HSE12s predicts that CaLaRu4P4 (Cmmm) has a V/N of 17 Å³ per atom. In experiments on ZrAl3 (I4/mmm) at ambient pressure, the volume is 17.26 Å³/atom (diffraction). HSE06 hybrid DFT gives L12 ZrAl3 (12 GPa) a V/N of 16 Å³ per atom.